Formula, Symmetry, Theory, Result, observed
CaCu5-type ThCo5, -, DFT (r2SCAN), ΔE_f -0.04 eV per atom, formation enthalpy -102 kJ/mol (high-temperature direct synthesis calorimetry)
BaPd5Au7, Imm2, DFT (r2SCAN), absorptive part of the interband relative permittivity at 3 eV 10; absorptive part of the interband relative permittivity at 5 eV 5.7, -
Sr3B6O11(OH)2, P-1, DFT (r2SCAN), m_e* at 14° from the (010) plane normal 0.59 m_e; electron effective mass at 30° from the normal to the bc plane 0.61 m_e; effective electron mass at 10° to the [10−1] direction 0.70 m_e, -
Rb2AgF5, P4/mmm, DFT (r2SCAN), electron effective mass 0.74 m_e, -